Calculated properties

## zinc-blende GaSb (space group F-43m), -2.4% biaxial strain in the (001) plane, other dimensions held
DFT (LDA) results
computed min. direct gap: 0.380 eV
measured: unstrained GaSb (zincblende, F-43m): band gap = 0.7 eV (300 K)

## orthorhombic RhTa5 (space group Cmmm), +3% uniaxial strain along [100]
HSE03 results
cell volume per atom: 17.3 Å³ per atom

## tetragonal Ni12CoSn3 (space group P4/mmm)
SevenNet-0 (machine-learned potential) results
cell volume per atom: 12.4 Å³ per atom

## tetragonal Cd4SiGe3N8 (space group P-4)
hybrid DFT (HSE06) results
cell volume per atom: 12.7 Å³ per atom

## Sr4Pb3O10 (space group I4/mmm), on the lattice of Sr4Sn3O10
hybrid DFT (HSE06) results
average nearest-neighbor distance: 2.171 Å
mean distance d_avg of the 6 nearest atoms from the Pb site: 2.049 Å

## cubic RuFeNb6 (space group Pm-3)
PET-OMat-S (machine-learned potential) results
K0: 196 GPa

## rhombohedral RhKSe2 (space group R-3m)
DFT-PBEsol results
a: 3.846 Å
cell length c: 20.88 Å
density: 5.584 g/cm³
average nearest-neighbor distance: 2.683 Å

## orthorhombic AuK4H3 (space group Fmmm)
DFT-PBEsol results
remark: doubtful
me*: 0.46 m₀

## tetragonal HgPbSe2 (space group P4/mmm)
DFT (r2SCAN) results
a: 4.061 Å
cell length c: 13.11 Å
density: 8.692 g/cm³
average nearest-neighbor distance: 2.912 Å

## orthorhombic FeB (iron monoboride) (space group Cmcm), +1.5% uniaxial strain along [010]
r2SCAN-L results
computed VBM–CBM gap: 0.00 eV
measured: unstrained FeB (Pnma): band gap = 0 eV (a metal, no gap)

## tetragonal TaPb2ScO6 (space group P4/mbm)
DFT-PBEsol results
computed VBM–CBM gap: 1.69 eV

## hexagonal Ir3CoGe2 (space group P-6m2)
DFT (r2SCAN) results
density: 15.77 g/cm³
average nearest-neighbor distance: 2.481 Å
a: 4.158 Å
cell length c: 5.490 Å
mean distance d_avg of the 3 nearest atoms from the Co site: 2.401 Å

## cubic molybdenum monocarbide
MACE-MPA-0 (machine-learned potential) results
K0: 342 GPa

## orthorhombic ordered MgSe0.125Te0.875 (space group Pmm2), +4.5% uniaxial strain along [010], other dimensions held
CHGNet 0.3.0 (machine-learned potential) results
energy relative to the unstrained structure: 10.04 meV atom⁻¹
uniaxial tensile stress (negative in compression): 2.102 GPa

## triclinic KSeO4 (space group P-1), +1.5% uniaxial strain along [100]
DFT-PBEsol results
cell volume per atom: 17.6 Å³ per atom

## tetragonal Cu3Lu2Y (space group P4/mmm)
mBEEF results
mean density of states in a window of roughly ±0.2 eV centred on EF: 0.488 states/eV per atom

## NaRuBiSbO6 (space group R3), +1.2% biaxial strain in the (0001) plane
hybrid DFT (HSE06) results
largest atomic spin magnetic moment: 0.853 μB

## orthorhombic Ni2Sr3O5 (space group Immm)
DFT-PBEsol results
net magnetic moment μ: 0.08 Bohr magnetons per atom

## rhombohedral BiInZn3Se6 (space group R3), on the lattice of Zn3TlInSe6
DFT (r2SCAN) results
average nearest-neighbor distance: 2.490 Å
mean distance d_avg of the 4 nearest atoms from the Bi site: 2.809 Å

## YIr3Si2 (space group P6/mmm)
AM05 results
cell volume per atom: 15.9 Å³ per atom

## monoclinic HgZnMg2SSe3 (space group Pm)
DFT (r2SCAN) results
me*: 0.14 m₀

## tetragonal Al7CaSr2 (space group P-4m2)
OFR2 results
cell volume per atom: 24.2 Å³ per atom

## trigonal Al3Ga3In2N8 (space group P3m1)
PET-OMat-S (machine-learned potential) results
elastic modulus C44: 78.98 GPa
Voigt-Reuss-Hill Poisson ratio ν_VRH: 0.256
Vickers hardness (empirical model): 13.99 GPa
polycrystalline longitudinal sound velocity: 7.295 km/s
vt (polycrystal): 4.176 km/s
θD from elastic constants: 597.7 K

## monoclinic C8H6N2S6 (space group P21/c), at 0.5 GPa
rVV10 results
me*: 0.56 m₀